We ran r²SCAN+U on SrCaFe2O5 [Cc] and found that its largest atom-resolved magnetic moment is 3.87 μ_B, its magnetic polarization J is 0.00 T and its min(E_non-FM) − EFM is -238.3 meV per magnetic atom. We ran DFT (r2SCAN) on Cs2HgPdCl6 [Fm-3m, cubic] and found that its largest atom-resolved magnetic moment is 0.83 μ_B, its magnetic polarization J is 0.00 T, its absolute spin polarisation at the Fermi level is 0.0 % and its min(E_non-FM) − EFM is -63 meV per magnetic atom. We ran DFT (PBE) on Gd3Ni2 [Pnma] and found that its largest atom-resolved magnetic moment is 6.97 μ_B, its magnetic polarization J is 0.00 T, its absolute spin polarisation at the Fermi level is 0.0 % and its min(E_non-FM) − EFM is -5 meV per magnetic atom. As measured, Gd3Ni2 (C2/m) has a net moment of 4.2 μB/atom (at 5 K, by magnetisation, on a polycrystal). We ran r²SCAN+rVV10 on Li2MnO2 [Immm, orthorhombic] and found that its largest atom-resolved magnetic moment is 2.58 μ_B, its magnetic polarization J is 0.00 T and its min(E_non-FM) − EFM is -66 meV per magnetic atom.